formula, symmetry, functional, calculated band gap [eV], experimental value
Ti2Nb, "Cmcm, #63", hybrid DFT (HSE06), 0.00, "Ti2Nb (phase not stated): band gap = 0 eV (a metal, no gap)"
YPt5Al2, I4/mmm, hybrid DFT (HSE06), 0.00, -
KLaTe2, R-3m, DFT (LDA), 1.38, -
ScGa2Al2N5, "R3m, #160", hybrid DFT (HSE06), 3.78, -
NiGeF6, "R-3, #148", LDA+U, 4.20, -
V4Ir6AlIn, I4/mmm, SCAN, 0.00, -
RbCsI2S6, "Pm, #6", hybrid DFT (HSE06), 2.06, -
KBiS2, "P-3m1, #164", DSH, 2.12, "KBiS2 (R-3m): band gap = 1.55 eV (powder, diffuse reflectance)"